Computed values

Mn2Se4Ti (space group Cm) by PET-OMat-S (machine-learned potential) → lowest optical-branch frequency at the BZ center (negative for an imaginary mode) 82.60 cm-1
As2IrLaRh (space group Cmme) by DFT (PBEsol) → D(E) averaged from about 0.4 eV below to about 0.4 eV above E_F 0.593 states/eV per atom
AlFeGe (space group P4/nmm), (001) surface, slab thickness = 16.4 Å by HSE06 hybrid DFT (remark: doubtful: it includes the strain energy of another functional's geometry) → specific surface energy 1.5 J m-2
La4As2TeS (space group Imma) by PET-OMAD-S (machine-learned potential) (remark: without LO-TO splitting) → highest Γ-point phonon frequency 203 cm-1
CuGaMnS2Se (space group P1) by PET-OMat-S (machine-learned potential) (remark: not the ground state) → volume per atom 21 Å³ per atom
AgCu3Ni (space group R3m) by DFT (PBEsol) → D(E) averaged from about 0.2 eV below to about 0.2 eV above E_F 0.504 states/eV per atom, spin polarization near E_F -11.03 %, G_VRH 57.52 GPa, aggregate Young's modulus Y (VRH) 154.5 GPa, elastic constant C11 267.1 GPa, elastic constant C12 127.6 GPa
K3NbSe2Te2 (space group Fmm2), neutral Nb monovacancy, 32-atom supercell by DFT (PBEsol) → total magnetization of the cell 1 Bohr magnetons, largest single-site spin moment (m_max) 0.195 Bohr magnetons
Si3C2Ge (space group P1), P substituting for Si (site 1 of 6), 1 in 12 by DFT (PBEsol) → energy of substitution 1.3 eV
Co3Nb2Zn2 (space group R-3m) by HSE06 hybrid DFT → D(E) averaged from about 0.2 eV below to about 0.2 eV above E_F 0.372 states/eV per atom, spin polarization near E_F 6.78 %, largest single-site spin moment (m_max) 1.834 Bohr magnetons
IrSbTe (space group P213), (001) surface, slab thickness = 9.6 Å by HSE06 hybrid DFT → calculated minimum direct band gap 0.819 eV
Ge2Rh4Y (space group P42/mnm), Ru dopant on a Rh site, substitution level 1/16 by r2SCAN meta-GGA → energy of substitution 0.6 eV
Ag2Ca3Zn7 (space group C2/m) by r2SCAN+D4 → D(E) averaged from about 0.4 eV below to about 0.4 eV above E_F 0.424 states/eV per atom
BaZrO3 (barium zirconate) (space group Imma) by DFT (PBEsol) → volume per atom 15 Å³ per atom; vs measured: BaZrO3 (Pm-3m): volume = 14.73 Å³/atom (diffraction)
KZrF5 (space group Immm) by DFT (PBEsol) → Θ_D (elastic) 261.8 K
CuGaBr4 (space group I-4), neutral Br vacancy, 30-atom cell, from the pure elements by PET-OMat-S (machine-learned potential) → E_f 2.5 eV
InNiPdY (space group F-43m), (110) surface, slab thickness = 9.3 Å by r2SCAN meta-GGA → work function φ 3.4 eV
MoS8Ta2Zr (space group Pmm2), neutral S monovacancy (next to 1 Ta and 2 Zr), 24 atoms per supercell, pure elements as reference by PET-OMat-S (machine-learned potential) (remark: doubtful: it includes the strain energy of another functional's geometry) → E_f 2.2 eV
ordered Pt3Ge1.5Si0.5 (space group Amm2), (010) surface, slab thickness = 3.5 Å by HSE03 → calculated minimum direct band gap 0.364 eV
CuAl2-type diiron boride, Ge dopant on a Fe site, substitution level 1/16 by HISS → D(E) averaged from about 0.4 eV below to about 0.4 eV above E_F 0.223 states/eV per atom, spin polarization near E_F -12.28 %, total magnetization of the cell 39.61 Bohr magnetons, largest single-site spin moment (m_max) 2.978 Bohr magnetons
Ta6Nb (space group C2/m), (100) surface, 5.1 Å film by HSE06 hybrid DFT → calculated electronic band gap 0.0 eV
GaSb (gallium antimonide) (space group I-4m2), (100) surface, slab thickness = 13.6 Å by r2SCAN+rVV10 (remark: doubtful: it includes the strain energy of another functional's geometry) → specific surface energy 0.6 J m-2
AuPd8Sn2 (space group Immm) by DFT (PBEsol) → D(E) averaged from about 0.4 eV below to about 0.4 eV above E_F 0.464 states/eV per atom, G_VRH 44.94 GPa, aggregate Young's modulus Y (VRH) 123.5 GPa, Poisson's ratio ν_H in the Hill approximation 0.374, polycrystalline longitudinal elastic wave velocity v_l 4.326 km/s, transverse elastic wave velocity in the polycrystal 1.938 km/s
RhPt3Sb8 (space group R-3), neutral Sb vacancy (next to 3 Pt and 1 Sb), 24-atom cell, from the pure elements by DFT (PBEsol) → E_f 2.9 eV
InSb2Se (space group P-1) by r2SCAN meta-GGA → formation energy per atom -0.3 eV atom⁻¹
Ba2Ge6NiPt (space group Amm2) by DFT (PBEsol) → D(E) averaged from about 0.4 eV below to about 0.4 eV above E_F 0.353 states/eV per atom, ΔE_mix vs. I4mm BaNiGe3 and I4mm BaPtGe3 -0.435 meV per atom
NbWV2O8 (space group Cm) by r2SCAN+rVV10 → D(E) averaged from about 0.4 eV below to about 0.4 eV above E_F 0.268 states/eV per atom, spin polarization near E_F 88.16 %, largest single-site spin moment (m_max) 1.717 Bohr magnetons
AgAl2CuS2Te2 (space group P1) by HSE06 hybrid DFT → G_VRH 24.45 GPa, aggregate Young's modulus Y (VRH) 64.30 GPa, ΔE_mix vs. Cc CuAlSTe and Cc AgAlSTe 8.478 meV per atom, Poisson's ratio ν_H in the Hill approximation 0.315, polycrystalline longitudinal elastic wave velocity v_l 4.397 km/s, transverse elastic wave velocity in the polycrystal 2.284 km/s
Au2CaMg (space group P4/mmm), (110) surface, slab thickness = 12.1 Å by HSE06 hybrid DFT → work function φ 3.3 eV
C3Nb4Ta2 (space group Cm), Mo dopant on a Nb site (site 4 of 4), substitution level 1/12 by DFT (PBEsol) → energy of substitution 0.5 eV
hexagonal GaO3Y (space group P63cm), Cd dopant on a Ga site, substitution level 1/6 by DFT (PBEsol) → total magnetization of the cell 1 Bohr magnetons, largest single-site spin moment (m_max) 0.166 Bohr magnetons
Cr4SnS8 (space group F-43m), (110) surface, 10.6 Å film by DFT (PBEsol) → net magnetic moment μ 0.8 μB per atom
scandium aluminate perovskite (space group Pnma), (100) surface, slab thickness = 7.8 Å by HISS → VBM depth below vacuum 8.1 eV